Calculated properties

PBEsol predicts that Cs2ScI5 (cesium scandium iodide) (space group #123) (remark: doubtful) has an electron band mass of 2.26 m0. PBEsol predicts that Zr2Fe2In intermetallic (space group #127) has a D(E) averaged from about 0.2 eV below to about 0.2 eV above EF of 0.946 states/eV per atom, a degree of spin polarisation around EF of -16.88 %, a largest on-site spin moment of 1.562 μ_B, a magnetocrystalline anisotropy energy (positive for an easy axis) of 0.069 meV/atom, a magnetocrystalline anisotropy constant K (K > 0 for an easy axis) of 0.646 MJ/m³ and a mL (most magnetic element) of 0.056 μ_B. r2SCAN predicts that V5Te8 (space group C2/m) has a D(E) averaged from about 0.4 eV below to about 0.4 eV above EF of 0.397 states/eV per atom, a degree of spin polarisation around EF of 73.92 % and a largest on-site spin moment of 1.984 μ_B. SCAN gives HPRb (space group #1) an electron band mass of 0.53 m0. r2SCAN predicts that PSbTi2 (space group #194) (uniaxial [11-20] strain of -1%) has a V/N of 18.0 Å^3/atom. HSE06 predicts that CrO8SiY2 (space group #82) (at 4 GPa) has a calculated minimum direct band gap of 2.129 eV and a median optical excitation energy of 7.372 eV. PET-OMAD-S (machine-learned potential) gives Zr3Sn3Ta2N2 (space group Fmmm) (remark: without LO-TO splitting) a maximum zone-center phonon frequency (no LO-TO splitting) of 633 1/cm. r2SCAN predicts that Fe2La2O3S2 (space group #139) (AFM, alternating (101) planes) has a magnetic moment per atom of 0.00 μB per atom. r2SCAN predicts that FeMnS3 (iron manganese sulfide) (space group #11) has a D(E) averaged from about 0.2 eV below to about 0.2 eV above EF of 0.510 states/eV per atom, a degree of spin polarisation around EF of -40.00 % and a largest on-site spin moment of 2.849 μ_B. When BiTe (P-3m1) is measured, the formation enthalpy is -34 kJ/mol (298 K, EMF of concentration cells). PBEsol gives BiTe (bismuth telluride) (space group #225) an enthalpy of formation of -0.07 eV per atom. r2SCAN gives Pt3Ni3Cd2 (space group Pmmm) (no spin) a V/N of 14.5 Å^3/atom. HSE12 predicts that A15 V3Ge (space group Pm-3n) (+1.12% shear strain between [001] and [110]) has a D(E) averaged from about 0.2 eV below to about 0.2 eV above EF of 0.685 states/eV per atom, an E_strain of -0.043 meV/atom and a shearing stress of 0.207 GPa. HSE06 predicts that Sc4Ti2N (scandium titanium nitride) (space group #139) has a magnetic moment per atom of 0.94 μB per atom. r²SCAN+D3(BJ) predicts that MgIn2Se4 (magnesium indium selenide) (space group #227) has a V/N of 25.6 Å^3/atom. r2SCAN gives FLuO3Se (space group #2) ((001)-plane biaxial strain: -1.5%, cell clamped out of plane) a hole eff. mass (directional harmonic avg.) of 1.948 m0, an E_strain of 4.386 meV/atom and an average in-plane stress (tensile positive) of -2.411 GPa. PET-OMat-S (machine-learned potential) gives SmIr3B (samarium iridium boride) (space group #221) (+0.75% (001) biaxial strain) an E_strain of 2.200 meV/atom and an average in-plane stress (tensile positive) of 2.988 GPa.